{"formula": "Cs2ClBr", "sg": "P4/mmm", "case": "+3.6% biaxial strain in the (001) plane", "xc": "GW (G₀W₀@LDA)", "computed VBM–CBM gap [eV]": 6.86}
{"formula": "monoclinic ScTaO4", "sg": "P21, no. 4", "case": "+4.5% biaxial strain parallel to (100)", "xc": "HSE06", "computed VBM–CBM gap [eV]": 4.41}
{"formula": "phenacite-type Ge3N4", "xc": "PET-OMat-S (machine-learned potential)", "cell volume per atom [Å3/atom]": 12.7}
{"formula": "wurtzite AlAs", "sg": "P63mc", "case": "+3.6% biaxial strain in the (10-10) plane", "xc": "GFN1-xTB (tight binding)", "cell volume per atom [Å3/atom]": 22.6, "experimental value": "unstrained AlAs (F-43m): volume 22.67 Å³/atom (diffraction)"}
{"formula": "Sn2Se3Te", "case": "two-dimensional structure", "xc": "rSCAN", "remark": "doubtful", "electron affinity χ [eV]": 5.68}
{"formula": "orthorhombic HfSn3O8", "sg": "Cmmm, no. 65", "xc": "PET-MAD-S 1.6+D3(BJ) (machine-learned potential)", "cell volume per atom [Å3/atom]": 12.1}
{"formula": "cubic Cs2NaYCl6", "sg": "Fm-3m, no. 225", "xc": "LDA", "cell volume per atom [Å3/atom]": 28.2, "experimental value": "volume 30.97 Å³/atom (diffraction)"}
{"formula": "Zr4As5P3", "sg": "Pm", "xc": "LDA", "minimum distance from As to its nearest neighbors [angstrom]": 2.476, "longest As bond length in the first coordination shell [angstrom]": 2.968}
{"formula": "ZrNb3Al2C2", "sg": "P3m1", "case": "at 1.5 GPa", "xc": "PBEsol", "cell volume per atom [Å3/atom]": 14.7}
{"formula": "tetragonal RuPtIr4Si6", "sg": "I-42m, no. 121", "xc": "PBEsol", "cell volume per atom [Å3/atom]": 15.5}
{"formula": "hexagonal GdEu2Ni7B2", "sg": "P63/mmc, no. 194", "xc": "PBE+U", "unit-cell parameter a [angstrom]": 5.151, "length of lattice vector c [angstrom]": 14.63}
{"formula": "monoclinic Ge3Si3N8", "sg": "Cc, no. 9", "case": "+3% biaxial strain parallel to (010)", "xc": "PBE", "unit-cell parameter a [angstrom]": 8.328, "length of lattice vector b [angstrom]": 13.65, "length of lattice vector c [angstrom]": 5.992, "density ρ [g cm⁻³]": 4.038, "mean nearest-neighbour distance [angstrom]": 1.799, "minimum distance from Ge to its nearest neighbors [angstrom]": 1.841}
{"formula": "LaHfNO2", "sg": "Pmma", "case": "at 12 GPa", "xc": "PBE0@PBE", "computed direct band gap [eV]": 3.203, "experimental value": "LaHfNO2 (Pnma) at ambient pressure: band gap 3.35 eV"}
{"formula": "orthorhombic NbWCO", "sg": "Pmma, no. 51", "xc": "r2SCAN", "cell volume per atom [Å3/atom]": 11.1}
{"formula": "trigonal SnHf3O8", "sg": "P3m1, no. 156", "case": "-3% biaxial strain parallel to (10-10)", "xc": "PBEsol", "effective mass of electrons [m0]": 1.11}
{"formula": "orthorhombic BeCd2HgS4", "sg": "Pmm2, no. 25", "xc": "WC", "cell volume per atom [Å3/atom]": 21.8}